Computed values

Ag₂HgSnOTe₃ (Cm, no. 8) by r²SCAN → lattice parameter along the a axis 8.472 Å, cell parameter along the b axis 8.808 Å, c lattice constant 7.444 Å, volumetric mass density 6.809 g/cc, mean distance to the closest neighbouring atom 2.436 Å, average distance d_avg from O to the 4 nearest atoms 2.281 Å
Ta₃Ru₄Al (P4/mmm, no. 123), Ge_Al center, 1 out of 4 by r²SCAN → lattice parameter along the a axis 3.064 Å, c lattice constant 12.95 Å, avg. dopant–NN distance (8 neighbors) 2.624 Å, relative variation of the volume per atom 0.056 %
AgSn2GeAs4 (I-42m) by r²SCAN → lattice parameter along the a axis 6.134 Å, c lattice constant 11.62 Å
RbSc₅Te₈ (C2/m, no. 12) by r²SCAN → lattice parameter along the a axis 21.53 Å, cell parameter along the b axis 4.186 Å, c lattice constant 10.35 Å [experimental value: a = 21.306, b = 4.139, c = 10.22 Å (on the paper's own axes)]
Mg2MoPd9 (P4/mmm), Zn substituting for Mg, 1 in 8 by r²SCAN → lattice parameter along the a axis 3.899 Å, c lattice constant 11.86 Å, avg. dopant–NN distance (12 neighbors) 2.768 Å, relative variation of the volume per atom -0.344 %
Zr₅Si₄ (P6₃/mcm, no. 193) by r²SCAN → lattice parameter along the a axis 8.225 Å, c lattice constant 5.648 Å
Ti₂PtPdGa₂ (P6̄m2, no. 187), Al_Ga center (next to 3 Pd, 2 Pt and 6 Ti), 1 out of 12 by r²SCAN (remark: doubtful: the k-mesh, or the interpolation on it, may be too coarse) → lattice parameter along the a axis 4.400 Å, c lattice constant 5.415 Å
LaPd₄Ge₂ (P4₂/mnm, no. 136) by r²SCAN → lattice parameter along the a axis 7.938 Å, c lattice constant 3.939 Å, volumetric mass density 9.497 g/cc, mean distance to the closest neighbouring atom 2.622 Å, smallest interatomic separation 2.538 Å
Zn₇S₃Se₄ (R3m, no. 160) by r²SCAN → lattice parameter along the a axis 3.922 Å, c lattice constant 67.29 Å
NbMoSi₂C₄ (P3m1, no. 156), In_Mo center, 1 out of 4 by r²SCAN → lattice parameter along the a axis 3.190 Å, c lattice constant 11.07 Å, avg. dopant–NN distance (4 neighbors) 2.217 Å, relative variation of the volume per atom 1.715 %
LiNbO3-type zinc metastannate (R3c, no. 161), Ta_Zn center, 1 out of 8 by r²SCAN → lattice parameter along the a axis 5.356 Å, c lattice constant 14.26 Å, avg. dopant–NN distance (3 neighbors) 1.932 Å, relative variation of the volume per atom 4.443 %
Fe₃Al₂Si₃ (P1̄, no. 2) by r²SCAN → lattice parameter along the a axis 4.561 Å, cell parameter along the b axis 6.267 Å, c lattice constant 7.391 Å [experimental value: a = 4.651, b = 6.326, c = 7.499 Å (X-ray diffraction, on the paper's own axes)]